First-principles data

Formula & Symmetry & Method & Volume [Å^3/atom] & experimental value \\
\hline
ScNi4Si3 & P63/mmc & r2SCAN & 12 & - \\
AsLi$_{5}$O & Ama2, no. 40 & r²SCAN+rVV10 & 12 & - \\
TiO2 & C2/c & SCAN & 16 & TiO2 (P42/mnm): volume 10.41 Å³/atom (diffraction) \\
NbRuS4 & C2/m & r²SCAN+rVV10 & 19 & - \\
Ba$_{2}$CrO$_{6}$Ru & P$\bar{3}$m1, no. 164 & r2SCAN & 13 & - \\
MnCoB & Fmmm & r2SCAN & 9 & - \\
O$_{6}$TiVZr & C2, no. 5 & r²SCAN+U & 11 & - \\
Mn$_{3}$Nb$_{2}$V & R$\bar{3}$m, no. 166 & r2SCAN & 14 & - \\
YIn3N4 & P3m1 & r2SCAN & 15 & - \\
Co$_{2}$O$_{6}$Ta & P4$_{2}$/mnm, no. 136 & r2SCAN & 10 & - \\
AgGeSb$_{2}$ & Pm, no. 6 & r²SCAN+rVV10 & 25 & - \\
Y2VTe5 & Pbam & r²SCAN+rVV10 & 28 & - \\